DFT results

Crystal	Theory	Cell volume per atom [Å3/atom]	experimental value
Al	PBE+D3	15.8	volume = 16.41 Å³/atom (diffraction)